PET-OMat-S (machine-learned potential) gives a neutral N vacancy (next to 2 Al, 1 Ga and 3 Y) in Y3In2Al2GaN8 (Cm, #8) (32-atom host supercell, chemical potentials taken from the elemental phases) a formation energy of 3.05 eV.
DFT-PBE gives Ge2Si (I-4m2, #119) a unit cell dimension a of 4.005 angstrom, a lattice parameter c of 16.96 angstrom, a density of 4.232 g/cm3, a ⟨dNN⟩ of 2.444 angstrom and a shortest distance between non-H atoms of 2.436 angstrom.
DFT-PBEsol predicts that W4GaS8 (001) (F-43m, #216) (d_slab = 9.8 Å) (remark: doubtful: it includes the strain energy of another functional's geometry) has a surface energy per unit area of 0.64 J m-2.
Measurements on BiBr3 (C2/m) find a volume of 36.37 Å³/atom (diffraction). DFT (LDA) gives BiBr3 (C2/m, #12) an atomic volume of 32.5 Å³ per atom.
Measurements on NiBr2 (R-3m) find a band gap of 3.4 eV (film, 1 layer, 6 K, constant-current STS). PBE+D3(BJ) gives a sheet of NiBr2 (R-3m) (3 layers) a computed E_gap of 0.65 eV.
DFT (LDA) gives Na2Au (101) (I4/mcm, #140) (d_slab = 10.9 Å) a N(E) within ~0.2 eV of EF of 0.310 states/eV per atom.
PBE+D3(BJ) predicts that NbSSe (P63mc) has an atomic volume of 19.4 Å³ per atom.
r2SCAN+rVV10 gives neutral S on the Se site (next to 3 Ti) in TiMoS2Se2 (P3m1, #156) (simulation box of 24 atoms) (remark: doubtful) a N(E) within ~0.4 eV of EF of 0.203 states/eV per atom.
r2SCAN+D4 predicts that Bi8O8TeSe3 (C2/m) has an E_form of -1.07 eV atom⁻¹.
MACE-MPA-0 (machine-learned potential) predicts that ScAl3N4 (Pm-3m, #221) has a maximum phonon frequency at Γ (simulation cell) of 617.8 cm-1 and an energy of mixing ΔE_mix (reference states: ScN and AlN, both in space group Fm-3m) of 188.0 meV/atom.
AM05 predicts that MgCdSe2 (11-20) (P3m1, #156) (d_slab = 4.3 Å) has a CBM depth below vacuum of 3.34 eV.
DFT-r2SCAN predicts that Ag2In5 (001) (C2/m, #12) (d_slab = 7.1 Å) has an E_vac − EF of 4.29 eV.
DFT-PBE gives substitutional Si on the P site (next to 3 Al and 1 In) in In2AlP2As (P3m1, #156) (on 1 of 8 sublattice sites) (remark: doubtful) a substitution energy E_sub of 1.76 eV.
DFT-HSE06 predicts that YScN2 (110) (P4/mmm, #123) (d_slab = 4.7 Å) has an IP of 3.34 eV.
DFT-PBE gives the (11-20) surface of Ge3SSeTe (P3m1) (9.9 Å film) an IP of 4.62 eV.
DFT-PBE predicts that Mg3Au (0001) (P63/mmc, #194) (d_slab = 17.0 Å) has a N(E) within ~0.2 eV of EF of 0.337 states/eV per atom.
r2SCAN+rVV10 gives TaVH (010) (Fdd2, #43) (d_slab = 4.5 Å) a N(E) within ~0.2 eV of EF of 0.745 states/eV per atom.
SevenNet-0+D3(BJ) (machine-learned potential) predicts that BaSrTi2O6 (R3m, #160) has a maximum phonon frequency at Γ (simulation cell) of 786.5 cm-1.
r2SCAN0 predicts that CsKB6H6 (F-43m, #216) (remark: doubtful: it includes the strain energy of another functional's geometry) has an energy of mixing ΔE_mix (reference states: KB3H3 and CsB3H3, both in space group Fm-3m) of 10.77 meV/atom.
PET-OMAD-S (machine-learned potential) predicts that LiAgCl2 (P4/mmm, #123) has an atomic volume of 19.1 Å³ per atom.
DFT-PBEsol gives W3MoO12 (P4, #75) a computed widest band gap in the vicinity of the Fermi level of 0.729 eV and a computed HOMO-LUMO energy gap ΔEHL of 0.729 eV.
DFT-PBEsol gives VNiSi (F-43m, #216) a softest optical mode frequency at q = 0 (negative if unstable) of 283.3 cm-1.
r2SCAN+SOC gives substitutional S on the N site in WMoN2 (P63/mmc, #194) (on 1 of 16 sublattice sites) a N(E) within ~0.4 eV of EF of 0.416 states/eV per atom.
DFT-r2SCAN predicts that MgPb (Pmma, #51) has a ⟨vF⟩ of 12.21 10⁵ m/s.
r2SCAN+rVV10 gives a neutral Si vacancy in Zr3SiO8 (P-43m, #215) (48-atom host supercell, chemical potentials taken from the elemental phases) (remark: doubtful: it includes the strain energy of another functional's geometry) a formation energy of 14.73 eV.
DFT-PBEsol gives orthorhombic PtSi (010) (d_slab = 9.0 Å) (remark: doubtful) a N(E) within ~0.2 eV of EF of 0.356 states/eV per atom.
In the lab, Cs2S3 (Cmc21) shows a volume of 34.21 Å³/atom (diffraction). DFT-PBE gives Cs2S3 (Cmc21, #36) an atomic volume of 36.7 Å³ per atom.
DFT-PBEsol predicts that In2AlAs2Sb (010) (Imm2, #44) (d_slab = 8.7 Å) has an IP of 4.70 eV.
DFT (LDA) gives substitutional As on the P site in MoP (P3m1, #156) (on 1 of 18 sublattice sites) a unit cell dimension a of 3.198 angstrom, a lattice parameter c of 3.164 angstrom, a mean distance between the dopant and its 6 nearest neighbours of 2.480 angstrom and a relative variation of the volume per atom of 0.677 %.
DFT-PBEsol gives Ni substituting for B in K3B2Ta3O12 (P-62m) (1 in 4) a net spin magnetization integrated over the cell of 3 μB and a highest spin magnetic moment among all atomic sites of 1.578 μB.
DFT-PBE gives a neutral interstitial C atom in α′-Ag3In (Pm-3m, #221) (in the indium-rich limit, using a cell of 32 atoms) (remark: doubtful: it includes the strain energy of another functional's geometry) a formation energy of 4.20 eV.
DFT-PBE gives BaYbPBr (11-20) (R3m, #160) (d_slab = 8.9 Å) (remark: 4f levels left out) an IP of 3.41 eV.